Calculated properties

MnAsTe₂ (space group R3̄m, rhombohedral), 2 + 2 superlattice by PET-OMat-S (machine-learned potential) → cell volume per atom 25.0 A^3/atom
B8 AlP by PET-MAD-S 1.6 (machine-learned potential) → cell volume per atom 16.0 A^3/atom
AlHf₂ (space group Cmcm, orthorhombic) by HSE06 → cell volume per atom 20.2 A^3/atom
FeRuSi4 (space group P4/mmm), 1 + 1 superlattice by SCAN → cell volume per atom 13.2 A^3/atom
Al₅Ru₆Ge (space group Cmmm, orthorhombic) by PBEsol → cell volume per atom 13.2 A^3/atom
AlFe₃Ge₂ (space group P4/mmm, tetragonal) by PBEsol → cell volume per atom 11.6 A^3/atom
Fe₂Mn₂NbTa (space group Imm2, orthorhombic), 1 + 1 superlattice by r²SCAN → cell volume per atom 12.7 A^3/atom
PdTiGe (space group Pnma, orthorhombic) by PET-OMat-S (machine-learned potential) → cell volume per atom 15.8 A^3/atom; vs experimental value: PdTiGe (P-62m): volume 15.52 Å³/atom (293 K, diffraction)
AlSnGaNi₂ (space group P2/c, monoclinic), 2 + 2 superlattice by PBEsol → cell volume per atom 14.9 A^3/atom
GaAlBeTe₄ (space group P1, triclinic), 2 + 2 superlattice by BEEF-vdW → cell volume per atom 29.9 A^3/atom
Ru₃AsP (space group P3m1, trigonal), 1 + 1 superlattice by PBEsol → cell volume per atom 14.3 A^3/atom
In₂SeSH₂ (space group P1, triclinic), 1 + 1 superlattice by LDA (remark: doubtful: it relaxed to a cell whose proportions differ from the given one's by over 8%) → cell volume per atom 21.5 A^3/atom